We ran r2SCAN+U on the (100) surface of orthorhombic CsCuO (No. 63) and found that its E_surf is 0.25 J m-2.
When orthorhombic GeSi5 (No. 51) is calculated with r2SCAN+rVV10, the formation energy from the elements is 0.01 eV atom⁻¹.
We ran r²SCAN on the (311) surface of cubic V2W (No. 227) and found that its workfunction is 4.25 eV.
We ran Boltzmann equation in PET-MAD, on a structure that the potential relaxed and DFT didn't on tetragonal Be2Si5N8 (No. 111) (temperature: 300) and found that its mean lattice thermal conductivity κL at 300 K (BTE, machine learning potential) is 148.43 W m⁻¹ K⁻¹, its highest principal lattice thermal conductivity at 300 K from the Peierls–Boltzmann equation with a machine-learned force field is 163.50 W m⁻¹ K⁻¹, its Boltzmann-transport lattice thermal conductivity κl along the poorest-conducting direction at 300 K from a machine-learned force field is 118.28 W m⁻¹ K⁻¹, its lattice thermal conductivity anisotropy ratio κ_max/κ_min at 300 K (BTE, machine-learned potential) is 1.38, its isotopically pure mean κL at 300 K (MLIP, BTE) is 155.28 W m⁻¹ K⁻¹ and its mean relative phonon linewidth at 300 K (BTE, machine-learning potential) is 0.16 %.
When rhombohedral BiGeTe3 (No. 148) (temperature: 900, bands: hse06, doping: 20) is calculated with Boltzmann transport in two models of scattering (r2SCAN's bands fitted to HSE06's, with spin-orbit coupling), the two-signed thermoelectric power at T = 900 K is 0.0 uV/K.
We ran HSE06 on PbBi2S4 (Pnma) and found that its magnetization M is 0.00 μ_B/atom.
We ran r2SCAN+rVV10 on the (10-12) surface of hexagonal tin telluride (No. 186) and found that its E_surf is 0.38 J m-2.
When tetragonal W5Pd4Se (No. 123) is calculated with Meep, on r2SCAN, the ER of the wire-grid polarizer (WGP) at 248 nm is 32.2 dB and the wire-grid polarizer transmittance at 248 nm is 47 %.
When monoclinic HNO3 (No. 8) is calculated with HSE06, the computed band-gap energy is 5.80 eV.
When monoclinic W2SiTeSe5 (No. 3) is calculated with r2SCAN+rVV10, the magnetization M is 0.00 μ_B/atom.
We ran HSE06 on monoclinic ordered CuAlTe0.5Se1.5 (No. 5) and found that its volume is 23.3 A^3/atom.
We ran r²SCAN on Sc2Hf5N7 (I4/mmm) and found that its ρ_calc is 11.15 g/cc, its decomposition energy (negative if stable) is 26 meV/atom, its E_coh is 7.29 eV atom⁻¹ and its electronic density of states at the Fermi level N(EF) is 0.25 per eV per atom.
We ran r²SCAN on LiAg3 (P63/mmc) (spin-orbit: if heavy) and found that its lowest principal value of ρe-ph at 300 K from r2SCAN with any correction for spin-orbit interaction is 4.05 micro-ohm cm, its r2SCAN electrical resistivity anisotropy ratio (max/min, including any SOC correction) is 1.10, its phonon contribution to the resistivity at 77 K from Ziman's formula with the r2SCAN functional and any spin-orbit coupling (SOC) correction is 0.76 micro-ohm cm, its temperature coefficient of the phonon-limited resistivity at 300 K (r2SCAN, with any spin-orbit correction) is 0.361 % per K, its electron momentum relaxation time at 300 K (Drude model) is 19.5 fs and its plasma energy ħω_p (r2SCAN) is 7.63 eV.
When the (112) surface of tetragonal HfZn2Al (No. 123) is calculated with PBEsol, the E_surf is 2.03 J m-2.
We ran PBE0 on Lu4HfO8 (Cmc21) and found that its volume is 15.3 A^3/atom.
We ran r²SCAN on tetragonal niobium digermanide (No. 139) (NM calculation) and found that its volume is 16.3 A^3/atom.
We ran r²SCAN on orthorhombic TiNb2Al (No. 40) and found that its volume is 17.2 A^3/atom.
We ran r²SCAN on the (0001) surface of rhombohedral Cs2BaW2O8 (No. 166) and found that its E_surf is 0.19 J m-2.
When tetragonal magnesium tin nitride (No. 115) is calculated with HSE06, the volume is 13.8 A^3/atom.
We ran r²SCAN on hcp Co (P63/mmc) and found that its maximum atomic magnetic moment μ_max is 1.89 μ_B, its volume magnetization μ0M is 1.92 T, its magnitude of the spin polarization at the Fermi level is 68 % and its magnetic energy difference ΔE = E_other − EFM (lowest-energy other order) is 141 meV per magnetic atom. When Co (P63/mmc) is measured, the ordered moment is 1.71 μB (powder, for Co) and the saturation magnetisation is 1.787 T (bulk).
When tetragonal CuCdZnAlTe4 (No. 82) is calculated with r²SCAN, the ρ_calc is 5.48 g/cc, the decomposition energy (negative if stable) is 8 meV/atom and the E_coh is 2.88 eV atom⁻¹.
We ran r²SCAN on hexagonal La3YSi8 (No. 191) and found that its ρ_calc is 4.80 g/cc, its decomposition energy (negative if stable) is 56 meV/atom, its E_coh is 5.07 eV atom⁻¹ and its electronic density of states at the Fermi level N(EF) is 0.69 per eV per atom.
We ran HSE06+D3 on gallium phosphide and found that its volume is 19.7 A^3/atom. Measurements on GaP (F-43m) find a volume of 20.24 Å³/atom (diffraction).
When orthorhombic CsSn3BiSb2 (No. 62) (temperature: 300) is calculated with r²SCAN, the lattice thermal conductivity along the most conductive direction at 300 K (BTE, r2SCAN) is 1.75 W m⁻¹ K⁻¹, the mean κ_lat at 300 K with no phonon–isotope scattering (r2SCAN phonon BTE) is 0.79 W m⁻¹ K⁻¹, the relative weight of four-phonon processes in the scattering of heat-conducting phonons at 300 K (r2SCAN Boltzmann transport) is 15.2 %, the κ-weighted median phonon MFP (r2SCAN, BTE, 300 K) is 12.7 nm, the r2SCAN phonon thermal conductivity in the a direction at 300 K from Boltzmann transport theory is 0.41 W m⁻¹ K⁻¹ and the lattice thermal cond. κ_latt ∥ b (T = 300 K, r2SCAN, Boltzmann eq.) is 1.75 W m⁻¹ K⁻¹.
We ran r2SCAN+U on monoclinic CuMg4O5 (No. 5) and found that its magnetization M is 0.00 μ_B/atom.
When the (010) surface of monoclinic PdAsP (No. 9) is calculated with r²SCAN, the E_surf is 1.25 J m-2.
We ran r2SCAN+U on tetragonal AgCuO2 (No. 88) and found that its magnetization M is 0.00 μ_B/atom.
When tetragonal beryllium imide (No. 129) (temperature: 300) is calculated with Boltzmann equation in r2SCAN+rVV10, the mean phonon thermal conductivity κph at 300 K calculated using r2SCAN with van der Waals corrections is 80.5 W m⁻¹ K⁻¹, the lowest directional κL at 300 K (r2SCAN, phonon BTE) is 9.10 W m⁻¹ K⁻¹, the anisotropy factor κ_lat(max)/κ_lat(min) at T = 300 K from the BTE with the r2SCAN meta-GGA is 12.76, the average phonon broadening relative to mode frequency at 300 K from the BTE with the r2SCAN functional is 1.09 % and the off-diagonal share of the lattice thermal conductivity at 300 K from r2SCAN Boltzmann transport is 0.59 %.
When orthorhombic Ca5Pb3Zr8O24 (No. 26) (temperature: 300) is calculated with Boltzmann equation in r2SCAN, the mean relative phonon linewidth at 300 K (r2SCAN) is 5.6 % and the relative coherence contribution to the lattice thermal conductivity at 300 K (r2SCAN) is 68 %.
When the (0001) surface of rhombohedral Ti3Ag3C2 (No. 166) is calculated with r²SCAN, the E_surf is 0.86 J m-2.
When the (001) surface of MnTiO3 (Pnma) is calculated with r2SCAN+U, the E_surf is 1.20 J m-2.
We ran r²SCAN on the (101) surface of monoclinic Mn3RhPd2 (No. 12) and found that its workfunction is 4.40 eV.